First-principles data

| compound | space group | case | functional | volume [Å3/atom] | experiment |
|---|---|---|---|---|---|
| orthorhombic RhNb | Pmma, no. 51 | uniaxial strain ε = +2% along [010] | PBEsol | 15.5 | unstrained RhNb (Pmma): volume = 15.25 Å³/atom (diffraction) |